DFT results

Task: estimate the PBE+D3 result for rocksalt PbTe (space group Fm-3m, #225) (remark: without LO-TO splitting).
Answer: highest phonon wavenumber at q = 0 (without LO–TO splitting) 47 cm-1
In the lab, PbTe (Fm-3m) shows a highest zone-centre phonon of 31.69 cm⁻¹ (300 K, zone-centre TO phonon).

Task: estimate the HSE06 result for ZnSb2O6 (space group P42/mnm, #136).
Answer: V/N 11.3 Å³/atom
In the lab, it shows a volume of 11.19 Å³/atom (diffraction).

Task: estimate the B3LYP result for O3-LiCoO2.
Answer: highest zone-centre mode frequency (LO/TO splitting included) 709 cm-1

Task: estimate the BEEF-vdW result for NaBrO3 (space group P213, #198).
Answer: bulk modulus B0 24 GPa
As measured, it has a bulk modulus of 29.71 GPa (cubic, single crystal, 300 K, Hill average of single-crystal constants, adiabatic, ultrasonic pulse).

Q: What does BEEF-vdW give for BaMn2Sb2 (space group I4/mmm, #139)?
A: The μ_spin(Mn) is 3.93 Bohr magnetons.
As measured, it has an ordered moment of 3.83 μB (tetragonal ThCr2Si2-type, single crystal, for Mn, 6 K, single-crystal neutron diffraction).

Task: estimate the LAK result for Sr2(VO)3(SeO3)5 (space group Pnma, #62).
Answer: E_form -1.89 eV/atom

Task: estimate the optB88-vdW result for rutile GeO2 (space group P42/mnm, #136).
Answer: bulk modulus B0 216 GPa
In experiments on GeO2 (P42/mnm), the bulk modulus is 258 GPa (rutile, K' fixed at 7).

Task: estimate the revPBE result for spinel Ge3N4.
Answer: bulk modulus B0 203 GPa
Experimentally, it has a bulk modulus of 254 GPa (room-temperature compression curve).

Task: estimate the r2SCANh result for matlockite-type SrClF (space group P4/nmm).
Answer: E_form -3.63 eV/atom

Q: What does revTPSS give for K4Si23 clathrate?
A: The V/N is 20.0 Å³/atom.
In the lab, K4Si23 (Pm-3n) shows a volume of 20.24 Å³/atom (diffraction).

Task: estimate the RPBE result for RbInS2 (space group C2/c, #15).
Answer: unit-cell parameter a 11.544 Å, lattice constant b 11.544 Å, cell length c 16.250 Å and β angle 100.22 °
Experiment gives RbInS2 (C2/c) a = 11.065, b = 11.064, c = 15.58 Å (single crystal, 153 K, single-crystal X-ray diffraction, on the paper's own axes).

Q: What does B3LYP give for Ba4B11O20F (space group Cmc21, #36)?
A: The theoretical minimum direct energy gap is 6.83 eV.